First-principles data

InGaO3 in R3c, temperature: 300, carriers: electrons, doping: 19 by r²SCAN's bands with HSE06's correction to the gap (with spin-orbit coupling) => calculated band gap with SOC 3.40 eV [observed: InGaO3 (β-Ga2O3 type, C2/m): band gap 3.3 eV (approximate)]
WMoI4 in Cmc21, temperature: 600, carriers: holes, doping: 19 by r²SCAN's bands with HSE06's correction to the gap (with spin-orbit coupling) => calculated band gap with SOC 2.54 eV
Ti$_{4}$Zr$_{3}$ScTlO$_{16}$ in P1 by r²SCANh => calculated band gap with SOC 4.87 eV, theoretical density 3.94 g/cm³, energy relative to competing phases 103 meV atom⁻¹
Sn$_{4}$Cd$_{3}$BaP$_{8}$ in P$\bar{4}$ by HSE06 hybrid DFT => calculated band gap with SOC 1.01 eV
Ga$_{3}$InO$_{6}$ in Cm, temperature: 300, carriers: electrons, doping: 19 by r²SCAN's bands with HSE06's correction to the gap (with spin-orbit coupling) => calculated band gap with SOC 3.72 eV [observed: (In0.25Ga0.75)2O3 (alloy): band gap 4.55 eV (film)]
Ca2CdZnTi4O12 in Pmmn by r²SCANh => calculated band gap with SOC 3.53 eV, theoretical density 4.97 g/cm³, energy relative to competing phases 27 meV atom⁻¹
W$_{8}$Al$_{7}$CoY$_{8}$O$_{48}$ in P1 by HSE06 hybrid DFT => calculated band gap with SOC 4.05 eV
Ga$_{4}$Ge$_{2}$As$_{4}$H$_{5}$BrCl$_{4}$ in P3m1, gap: HSE06, wavelength: 589, thickness: 500 by HSE06 (with r²SCAN's spin-orbit coupling added) => calculated band gap with SOC 1.26 eV, calculated difference between the minimum direct and fundamental band gaps including spin–orbit coupling 0.00 eV
Ti$_{12}$La$_{14}$O$_{45}$ in P312 by r²SCANh => calculated band gap with SOC 4.06 eV, theoretical density 6.17 g/cm³, energy relative to competing phases 37 meV atom⁻¹
Ir$_{5}$Ag$_{3}$S$_{9}$ in P$\bar{3}$1m by HSE06 hybrid DFT => calculated band gap with SOC 1.80 eV, theoretical density 8.13 g/cm³, energy relative to competing phases 49 meV atom⁻¹
Mn$_{5}$HgTl$_{2}$Rb$_{2}$Te$_{8}$ in P2$_{1}$2$_{1}$2 by HSE06 hybrid DFT => calculated band gap with SOC 1.54 eV
In$_{4}$Mg$_{2}$Ge$_{2}$AsP$_{7}$ in Cm by HSE06 hybrid DFT => calculated band gap with SOC 1.87 eV, theoretical density 4.06 g/cm³, energy relative to competing phases 13 meV atom⁻¹
Nb$_{3}$TiHf$_{2}$O$_{9}$N$_{3}$ in P2$_{1}$ by HSE06 hybrid DFT => calculated band gap with SOC 3.24 eV, theoretical density 7.66 g/cm³, energy relative to competing phases 109 meV atom⁻¹
InGa7O12 in P-1 by HSE06 hybrid DFT => calculated band gap with SOC 3.93 eV, theoretical density 6.02 g/cm³, energy relative to competing phases 7 meV atom⁻¹
In2Al3As5 in I-4m2 by r²SCANh => calculated band gap with SOC 1.79 eV, energy relative to competing phases 14 meV atom⁻¹
monoclinic Rb4LiSn8TeBr19 in P2 by HSEsol => calculated band gap with SOC 1.78 eV, theoretical density 4.70 g/cm³, energy relative to competing phases 31 meV atom⁻¹
Ti$_{3}$ScY$_{2}$Ba$_{3}$N$_{9}$ in C2/c by HSEsol => calculated band gap with SOC 2.34 eV, theoretical density 5.62 g/cm³, energy relative to competing phases 75 meV atom⁻¹
Be$_{2}$GeSiN$_{4}$ in I$\bar{4}$, temperature: 300, bands: hse06, carriers: holes, doping: 19 by derived from HSE06 and from r²SCAN's bands fitted to HSE06's (with spin-orbit coupling) => calculated band gap with SOC 4.70 eV
ZnCd$_{2}$MgSb$_{4}$ in P2$_{1}$, temperature: 600, carriers: electrons, doping: 19 by r²SCAN's bands with HSE06's correction to the gap (with spin-orbit coupling) => calculated band gap with SOC 0.64 eV
GeSi7C8 in P-4m2 by HSE06 hybrid DFT => calculated band gap with SOC 2.26 eV, theoretical density 3.62 g/cm³, energy relative to competing phases 52 meV atom⁻¹
Zn$_{4}$HgSi$_{5}$As$_{10}$ in I$\bar{4}$ by r²SCANh => calculated band gap with SOC 1.81 eV, theoretical density 5.14 g/cm³, energy relative to competing phases 9 meV atom⁻¹
PbSb2O6-type CaSb$_{2}$O$_{6}$ in P$\bar{3}$1m, temperature: 300, carriers: electrons, doping: 19 by r²SCAN's bands with HSE06's correction to the gap (with spin-orbit coupling) => calculated band gap with SOC 4.75 eV [observed: band gap 5.0 eV (powder, optical)]
Pb4S7 in C2, temperature: 300, bands: hse06, carriers: holes, doping: 19 by derived from HSE06 and from r²SCAN's bands fitted to HSE06's (with spin-orbit coupling) => calculated band gap with SOC 1.23 eV
Sr$_{2}$RuC$_{18}$H$_{18}$Br$_{2}$Cl$_{4}$ in P$\bar{1}$ by HSE06 hybrid DFT => calculated band gap with SOC 2.44 eV